First-principles data

crystal, symmetry, case, theory, volume per atom [A^3/atom], experiment
K₂TaCl₆ (potassium hexachlorotantalate(IV)), Fm3̄m, uniaxial strain ∥ [110]: +2%, PET-MAD-S 1.6 (machine-learned potential), 27.2, "unstrained K2TaCl6 (Fm-3m): volume = 27.72 Å³/atom (293 K, diffraction)"